Computed values

Compound	Space group	Case	Theory	Remark	Result	lab value
AgAlMg2Se4	I-42m, No. 121	-	r2SCAN+rVV10	-	crystal density 4.12 g/cm3; decomposition energy (negative if stable) 10 meV/atom; E_coh 3.75 eV/atom	-
FeO8Re2	C2/m, No. 12	-	r2SCANh	-	theoretical electronic band gap 1.20 eV	-
La3SbSe6	Cmc21, No. 36	-	an optimally tuned hybrid with spin-orbit coupling	-	theoretical electronic band gap 1.93 eV	-
ErGa2Sm2	P4/mbm, No. 127	(301)-oriented surface	r2SCAN	-	surface formation energy 1.26 J/m²	-
C3InZr4	P63/mmc, No. 194	-	r2SCAN	-	net magnetization 0.00 μ_B/atom	-
ClGdO4W	C2/m, No. 12	-	r2SCAN+U	the magnetic order is undecided	net magnetization 0.00 μ_B/atom	-
Ca2N2Zn	I4/mmm, No. 139	-	a search for surface states (r2SCAN)	-	theoretical intrusion of empty surface bands into the bulk gap 0.00 eV; theoretical extent of occupied surface states into the band gap 0.00 eV; theoretical energy range of the band gap covered by surface states 0.00 eV	-
C4NbTa4	I4/m, No. 87	-	PBEsol	-	bulk modulus B_0 289 GPa	-
Ca2Pd3	Cmce	-	r2SCAN	-	atomic volume 21.1 Å^3/atom	-
AuKO	I4/mmm, No. 139	-	r2SCAN+rVV10	-	bulk modulus B_0 38 GPa	-
Hf7TiO16	Fm-3m	compare: mixture	RPBE	-	electronic band gap from the Hammer–Hansen–Nørskov (RPBE) functional 1.78 eV	-
MnS4Sb2	Pnma, No. 62	-	r2SCAN+rVV10	-	atomic volume 22.3 Å^3/atom	volume = 22.45 Å³/atom (diffraction)
LuNi5	P6/mmm, No. 191	(0001)-oriented surface	r2SCAN	-	molecular H2O adsorption energy (DFT, r2SCAN) -0.84 eV	-
SnBr2	Pnma	-	HSE06	-	theoretical E_g^dir 3.17 eV; theoretical energy gap including spin-orbit interaction 3.06 eV	band gap = 3.5 eV (single crystal, 300 K, optical absorption), band gap = 3.4 eV (powder, 300 K, diffuse reflectance)
Al5Co	I4/mcm, No. 140	(310)-oriented surface, non-spin-polarized	PBEsol	-	surface formation energy 1.48 J/m²	-
LaPd2In2	P21/m	(010) surface	r2SCAN	-	surface formation energy 0.98 J/m²	-
Al2SiZr	I-4m2, No. 119	(112)-oriented surface	r2SCAN	-	Cl adsorption energy (r2SCAN) -2.065 eV	-
CrCu7O48Y24	P-1, No. 2	-	r2SCAN+U	the magnetic order is undecided	highest magnetic moment on any atom 2.31 μB; μ_0M_s 0.03 T; energy change from FM to the most stable non-FM ordering 0.0 meV per magnetic atom	-
Cu4HoNi	P-6m2, No. 187	(0001)-oriented surface, slab: large	BEEF-vdW, on RPBE's structures	-	E_ads(Cl) from BEEF-vdW -1.95 eV; ΔE_OH* (BEEF-vdW) -1.27 eV; ΔE_Cl* − ΔE_OH* (BEEF-vdW) -0.68 eV	-
Cu2NiO4Sn	P2/m, No. 10	-	r2SCAN	-	shear modulus of elasticity 50 GPa; modulus of elasticity in tension 134 GPa	-
FeNa4O4	P-1, No. 2	-	r2SCAN+rVV10	-	atomic volume 12.9 Å^3/atom	volume = 13.48 Å³/atom (diffraction)
AgAsO3	P-1	-	HSE06	-	theoretical electronic band gap 2.13 eV	-
Nb3O6Ti	R-3, No. 148	-	r2SCAN+rVV10	no self-trapped carrier was found	self-trapping energy E_ST for electrons 0.00 eV	-
Bi2ClO4Pr	P4/mmm, No. 123	-	r2SCAN, over all directions	-	electron effective mass 0.29 m0	-
Sn24Ge7O37(CO3)	P1	no spin	r2SCANh	-	theoretical electronic band gap 2.58 eV	-
ordered inverse spinel O4SnZn2	P4122, No. 91	-	r2SCAN	-	net magnetization 0.00 μ_B/atom	-
O2ScSn	R-3m, No. 166	-	r2SCAN	-	bulk modulus B_0 128 GPa	-
CrB-type VB	Cmcm	-	r2SCAN	-	net magnetization 0.00 μ_B/atom	-
Sr2RhZn	R3m	(0001) surface, slab: large	learned potential, on a structure that it relaxed and DFT didn't	-	adsorption energy of CO predicted by a machine-learned interatomic potential on its own optimized structure, with no DFT optimization -0.35 eV	-
AlB2-type B2Zr	-	(0001)-oriented surface	r2SCAN	on the Zr side of (0001), nearest to Zr	dissociative adsorption barrier of gas-phase H2 (r2SCAN) 0.164 eV; DFT-r2SCAN transition-state energy for bond cleavage in H2 0.16 eV	-
HgS4SiZn	I-4, No. 82	point defect V_S^{0}, sulfur chemical potential at its upper limit	r2SCAN	-	formation enthalpy 1.96 eV	-
CdSn2Te3	P-3m1, No. 164	-	HSE06	-	theoretical electronic band gap 0.00 eV	-